First-principles data

Compound	Space group	System	Functional	Remark	Result	lab value
X1-La2SiO5	-	-	PBEsol, at the ground state's structure	-	estimated depth of Ce³⁺'s 5d level below the conduction band 0.47 eV	-
Ta	I-43m	-	r2SCAN	-	net moment 0.00 μB/atom	-
Al10MgLi8O20	#2	-	r2SCAN	-	shear modulus 115 GPa; Young's modulus 278 GPa	-
Ta3SnY8O21	#5	-	r2SCANh	-	net moment 0.00 μB/atom	-
Na2LiYIn2S6	C2/m	-	r2SCAN	-	net moment 0.00 μB/atom	-
Cs3RbLi3Te3	P4/nmm	-	r2SCAN+rVV10	-	density 3.72 g/cm³; energy above competing phases 38 meV/atom; cohesive energy 2.66 eV/atom; states at Fermi level 0.12 per eV per atom	-
Ru2ThSi2	#139	-	r2SCAN	-	net moment 0.00 μB/atom	-
NaTl4Nb3O14	R-3m	-	HSE06	-	calculated least direct gap 2.52 eV; calculated band gap with spin-orbit coupling 2.04 eV	-
GaIn2ScN4	#31	-	r2SCAN	-	net moment 0.00 μB/atom	-
Ti4MgC3N2	#156	-	r2SCAN	-	density 4.45 g/cm³; energy above competing phases 109 meV/atom; cohesive energy 6.41 eV/atom; states at Fermi level 0.17 per eV per atom	-
Cd6Te5S	P3m1	(11-22) surface	r2SCAN+rVV10	-	surface energy 0.48 J/m2	-
SrCd3GeS6	Cc	-	r2SCAN	-	density 4.05 g/cm³; energy above competing phases 37 meV/atom; cohesive energy 3.42 eV/atom	-
Sm2OS2	#14	-	HSE06	4f levels left out	calculated least direct gap 3.50 eV	-
Ti6RhGa	P4/mmm	-	r2SCAN	-	density 5.91 g/cm³; energy above competing phases 83 meV/atom; states at Fermi level 0.66 per eV per atom	-
Hg3ZnSe4	I-42m	(101) surface	r2SCAN+rVV10	-	surface energy 0.41 J/m2	-
BiLi2SbSe4	#166	-	r2SCAN+rVV10	-	volume 23.3 Å³/atom	-
Rb4AsBr3	P21	(10-2) surface	r2SCAN+rVV10	-	surface energy 0.21 J/m2	-
Pd3Th3Sb4	#220	(310) surface plane	r2SCAN	may be polar	surface energy 1.30 J/m2	-
WTl2O6	#150	-	HSE06	-	calculated band gap 2.26 eV	-
ZnGeMoO6	#102	-	HSE06	-	calculated band gap 2.89 eV	-
Hf3TaRu4	Im-3m	(100) surface	r2SCAN	-	surface energy 2.63 J/m2	-
Hf2Zr3Nb3N8	Im-3m	-	r2SCAN	-	volume 11.4 Å³/atom	-
Ta2S	#57	-	r2SCAN	-	density 12.41 g/cm³; energy above competing phases 27 meV/atom; cohesive energy 7.00 eV/atom; states at Fermi level 0.33 per eV per atom	-
ZrScSi3Cl	#63	-	r2SCAN	-	energy of formation -1.01 eV/atom	-
CaSiAs2	#122	-	a fit to the RPA's screening (on r2SCAN's bands)	-	inverse range of the screening 1.20 Å⁻¹	-
NbZrGaO6	#150	-	HSE06	-	calculated band gap 4.72 eV	-
Cu5SbSiS7	#1	-	HSE06	-	calculated band gap 0.57 eV	-
Ta4HfLu3Ba8O24	#221	neutral O monovacancy (V_O)	r2SCAN	-	change of the net moment by a vacancy 0.99 μB	-
Rb2CoTe3O12	R-3m	-	r2SCANh	-	energy of formation -1.26 eV/atom	-
Ag3As2O7	#62	(011) surface plane	r2SCAN	-	surface energy 0.34 J/m2	-
orthorhombic TaLaO4	-	-	r2SCAN, harmonic	-	lowest optical phonon at Γ (negative if imaginary) by r2SCAN 54 cm⁻¹; highest phonon at Γ without the LO shift by r2SCAN 828 cm⁻¹; lowest phonon among the waves that double the cell (negative if imaginary) by r2SCAN -23 cm⁻¹; most imaginary phonon (negative, or 0 if there is none) by r2SCAN -23 cm⁻¹; top of the phonon spectrum by r2SCAN 901 cm⁻¹	TaLaO4 (P21/c): highest zone-centre phonon 832 cm⁻¹ (polycrystal, 97.5% dense, infrared reflectivity fit)
CaSiN2	#19	-	an estimate of Ce³⁺'s light (PBEsol ΔSCF and a learned potential's force constants, scaled to measurement)	-	estimated energy of Ce³⁺'s 5d-4f emission 2.48 eV	-